Calculated properties

Task: estimate the GGA-PBE result for La3V4O12 (Pmmm, #47).
Answer: V/N 12.0 A^3/atom

Task: estimate the GGA-PBE result for NbO (Pm-3m, #221).
Answer: V/N 12.7 A^3/atom
In experiments on it, the volume is 12.44 Å³/atom (diffraction).

Task: estimate the GGA-PBE result for Ca3AsBr3 (Pm-3m, #221).
Answer: V/N 30.2 A^3/atom

Task: estimate the r2SCAN+rVV10 result for KTl(CO3)2 (R-3, #148).
Answer: V/N 13.6 A^3/atom

Q: What does r2SCAN+U give for BiMn3Sb5O18 (P3, #143)?
A: The V/N is 12.1 A^3/atom.

Task: estimate the r2SCAN+U result for CsCoFeO4 (I-4, #82).
Answer: V/N 19.8 A^3/atom

Task: estimate the r²SCAN result for Zr2CS (R-3m, #166).
Answer: V/N 15.5 A^3/atom
Experiment gives Zr2CS (P63/mmc) a volume of 15.12 Å³/atom (diffraction).

Task: estimate the r2SCAN+rVV10 result for Cs2Cd3GeAs4 (C222, #21).
Answer: V/N 28.7 A^3/atom